Simulation summary

Crystal, Symmetry, System, experimental value, Functional, Remark, Result
Cd1 Cs1 K1 Sn1, "Amm2, orthorhombic", "neutral K self-interstitial, 32-atom simulation cell, with respect to the elemental phases", -, HSE06, doubtful: it includes the strain energy of another functional's geometry, formation energy 0.95 eV
ordered Ga0.75Al0.25P0.25Sb0.75, "Amm2, orthorhombic", "Ge at the Sb position (next to 4 Ga), site fraction 1/12", -, r²SCAN, -, substitutional energy 0.60 eV
tetragonal SrCuO2, -, -, -, r²SCAN, -, DOS near EF (about ±0.4 eV) 0.176 states/eV per atom
BaCaAg2As2, P-3m1, "Zn substituting for Ag, 25% Zn", -, PBEsol, -, computed energy separation between the highest filled and lowest empty states 0.000 eV
CrSiTe3, R-3, "sheet, 2 layers", -, HSE06, -, valence band maximum below the vacuum level 5.35 eV
S1 Sb6 Se3 Te5, "Cm, monoclinic", "atomically thin sheet, layer count 1", -, HISS, doubtful, valence band maximum below the vacuum level 5.53 eV
FeCoSi, Pnma, -, -, PBEsol+SOC, -, DOS near EF (about ±0.4 eV) 1.126 states/eV per atom; largest single-site spin moment (m_max) 1.500 μ_B; maximum absolute m_orb over all atomic sites 0.044 μ_B
n = 3 Ruddlesden–Popper Sr4Ti3O10, -, "In at the Sr position (9-fold site), 25% In doping", "Sr4Ti3O10 (I4/mmm): band gap 3.39 eV (film, 49.3 nm, in the basal plane, ellipsometry and reflectivity)", LDA, -, computed largest energy gap near the Fermi level 0.815 eV; computed energy separation between the highest filled and lowest empty states 0.000 eV